1. hexagonal Ti5Si3C (space group P63/mcm, No. 193), (0001) in-plane biaxial strain of +1%: DFT (PBEsol) lattice parameter along the a axis 7.485 Å, length of lattice vector c 5.078 Å, ρ_calc 4.524 g/cm^3, average distance from each atom to its closest neighbor 2.387 Å, shortest C nearest-neighbour distance 2.149 Å, distance from C to its farthest first-shell neighbor 2.149 Å
2. BiSbSe2Te, free-standing 2D crystal: DFT (PBEsol) lattice parameter along the a axis 4.127 Å, lattice constant b 7.165 Å, average distance from each atom to its closest neighbor 2.862 Å, thickness t measured between outermost atomic centres 7.216 Å
3. monoclinic ZnCdW2O8 (space group P2, No. 3), uniaxial [100] strain of +1.6%: r2SCAN meta-GGA lattice parameter along the a axis 4.933 Å, lattice constant b 5.819 Å, length of lattice vector c 4.993 Å, ρ_calc 7.804 g/cm^3, average distance from each atom to its closest neighbor 1.894 Å, shortest W nearest-neighbour distance 1.793 Å
4. SbNbTe4, free-standing 2D crystal, uniaxial strain of +1% in the sheet plane, transverse to the shortest primitive vector: DFT (PBEsol) lattice parameter along the a axis 3.665 Å, lattice constant b 6.236 Å, average distance from each atom to its closest neighbor 2.861 Å, thickness t measured between outermost atomic centres 4.736 Å, shortest Sb nearest-neighbour distance 2.929 Å, distance from Sb to its farthest first-shell neighbor 3.290 Å
5. rutile GeO2: DFT (PBE) lattice parameter along the a axis 4.486 Å, length of lattice vector c 2.908 Å, ρ_calc 5.937 g/cm^3, average distance from each atom to its closest neighbor 1.901 Å; vs measured: a = 4.396 Å (298 K, X-ray powder diffraction), density 6.229 g/cm³ (tetragonal)
6. Sn2SSe3, free-standing 2D crystal: DFT-LDA lattice parameter along the a axis 3.729 Å, lattice constant b 6.453 Å, average distance from each atom to its closest neighbor 2.627 Å, thickness t measured between outermost atomic centres 3.193 Å
7. orthorhombic PtSi: DFT (PBE) lattice parameter along the a axis 5.654 Å, lattice constant b 3.629 Å, length of lattice vector c 5.993 Å, ρ_calc 12.05 g/cm^3, average distance from each atom to its closest neighbor 2.438 Å; vs measured: a = 5.61, b = 3.6, c = 5.95 Å (powder, X-ray diffraction, on the paper's own axes), density 12.394 g/cm³ (MnP type, X-ray density)
8. rhombohedral BaAl2ZrO6 (space group R32, No. 155), pressurized to 2 GPa: DFT (PBEsol) lattice parameter along the a axis 5.316 Å, length of lattice vector c 13.02 Å, ρ_calc 5.916 g/cm^3, average distance from each atom to its closest neighbor 1.984 Å, shortest Ba nearest-neighbour distance 2.475 Å, distance from Ba to its farthest first-shell neighbor 2.841 Å
9. Bi2Te (space group P4/nmm), at 1.5 GPa: PBE+D3(BJ) lattice parameter along the a axis 3.873 Å, length of lattice vector c 11.62 Å, ρ_calc 10.39 g/cm^3, average distance from each atom to its closest neighbor 3.219 Å, shortest Te nearest-neighbour distance 3.181 Å, distance from Te to its farthest first-shell neighbor 3.181 Å
10. monoclinic SnSi5Ge6 (space group Cm, No. 8), uniaxial [100] strain of +2.4%: DFT (PBE) lattice parameter along the a axis 13.69 Å, lattice constant b 4.024 Å, length of lattice vector c 11.41 Å, ρ_calc 4.075 g/cm^3, average distance from each atom to its closest neighbor 2.455 Å, shortest Sn nearest-neighbour distance 2.602 Å
11. monoclinic In2CuSn (space group C2/m, No. 12), pressurized to 0.5 GPa: DFT (PBEsol) lattice parameter along the a axis 5.703 Å, lattice constant b 3.320 Å, length of lattice vector c 9.483 Å, ρ_calc 7.917 g/cm^3, average distance from each atom to its closest neighbor 2.794 Å, shortest Cu nearest-neighbour distance 2.672 Å
12. WMo (space group Cmmm), -2% biaxial strain in the (100) plane: DFT (PBE) lattice parameter along the a axis 3.222 Å, lattice constant b 4.396 Å, length of lattice vector c 13.20 Å, ρ_calc 14.91 g/cm^3, average distance from each atom to its closest neighbor 2.720 Å, shortest Mo nearest-neighbour distance 2.714 Å
13. δ-NbNi3, (001) in-plane biaxial strain of -3%: DFT (PBE) lattice parameter along the a axis 4.126 Å, lattice constant b 4.959 Å, length of lattice vector c 4.686 Å, ρ_calc 9.319 g/cm^3, average distance from each atom to its closest neighbor 2.473 Å, shortest Nb nearest-neighbour distance 2.486 Å; vs measured: NbNi3 (Pmmn): a = 4.26, b = 5.116, c = 4.565 Å (diffraction, on the paper's own axes)
14. monoclinic Pt5CoSi2Ge (space group Pm, No. 6), (001) in-plane biaxial strain of -1%: DFT (PBEsol) lattice parameter along the a axis 6.253 Å, lattice constant b 3.562 Å, length of lattice vector c 6.430 Å, ρ_calc 15.37 g/cm^3, average distance from each atom to its closest neighbor 2.387 Å, shortest Co nearest-neighbour distance 2.313 Å
15. corundum-type Mg4Ta2O9: DFT (PBE) lattice parameter along the a axis 5.207 Å, length of lattice vector c 14.17 Å, ρ_calc 6.018 g/cm^3, average distance from each atom to its closest neighbor 1.980 Å; vs measured: a = 5.165, c = 14.046 Å (diffraction)
16. MgHgSe2 (space group R3m), at 4.5 GPa: DFT (PBEsol) lattice parameter along the a axis 4.197 Å, length of lattice vector c 20.03 Å, ρ_calc 6.242 g/cm^3, average distance from each atom to its closest neighbor 2.530 Å, average nearest-neighbor distance at the 4-coordinate Hg site 2.591 Å
17. rock-salt CaSe: r2SCAN meta-GGA lattice parameter along the a axis 5.943 Å, ρ_calc 3.767 g/cm^3, average distance from each atom to its closest neighbor 2.971 Å; vs measured: a = 5.924 Å, density 3.82 g/cm³
18. W3Ge2Si4 (space group Cm), at 8 GPa: r2SCAN meta-GGA lattice parameter along the a axis 8.480 Å, lattice constant b 3.210 Å, length of lattice vector c 9.642 Å, ρ_calc 11.06 g/cm^3, average distance from each atom to its closest neighbor 2.583 Å, shortest Si nearest-neighbour distance 2.564 Å
19. trigonal NbZr2O6 (space group P-3m1, No. 164): r2SCAN meta-GGA lattice parameter along the a axis 3.573 Å, length of lattice vector c 8.757 Å, ρ_calc 6.368 g/cm^3, average distance from each atom to its closest neighbor 2.173 Å, shortest Zr nearest-neighbour distance 2.194 Å, distance from Zr to its farthest first-shell neighbor 2.221 Å
20. tetragonal NiZrP2 (space group P4/nmm, No. 129): DFT (PBE) lattice parameter along the a axis 3.612 Å, length of lattice vector c 8.951 Å, ρ_calc 6.024 g/cm^3, average distance from each atom to its closest neighbor 2.464 Å
21. orthorhombic AlB3N4 (space group Imm2, No. 44), pressurized to 1 GPa: PBE+D3(BJ) lattice parameter along the a axis 2.637 Å, lattice constant b 12.34 Å, length of lattice vector c 4.704 Å, ρ_calc 2.504 g/cm^3, average distance from each atom to its closest neighbor 1.499 Å, shortest Al nearest-neighbour distance 1.660 Å
22. SnGeO2 (space group P4/nmm), +1% uniaxial strain along [110]: rev-vdW-DF2 lattice parameter along the a axis 3.749 Å, length of lattice vector c 9.196 Å, ρ_calc 5.740 g/cm^3, average distance from each atom to its closest neighbor 2.170 Å, shortest Sn nearest-neighbour distance 2.223 Å, distance from Sn to its farthest first-shell neighbor 2.223 Å
23. orthorhombic PtNiAlAs (space group Pmn21, No. 31): DFT (PBE) lattice parameter along the a axis 3.703 Å, lattice constant b 5.554 Å, length of lattice vector c 5.914 Å, ρ_calc 9.713 g/cm^3, average distance from each atom to its closest neighbor 2.464 Å, shortest As nearest-neighbour distance 2.441 Å
24. SeCrO6 (space group P4cc), at 2.5 GPa: DFT (PBEsol) lattice parameter along the a axis 4.712 Å, length of lattice vector c 8.555 Å, ρ_calc 3.969 g/cm^3, average distance from each atom to its closest neighbor 1.688 Å, average nearest-neighbor distance at the 5-coordinate Se site 1.751 Å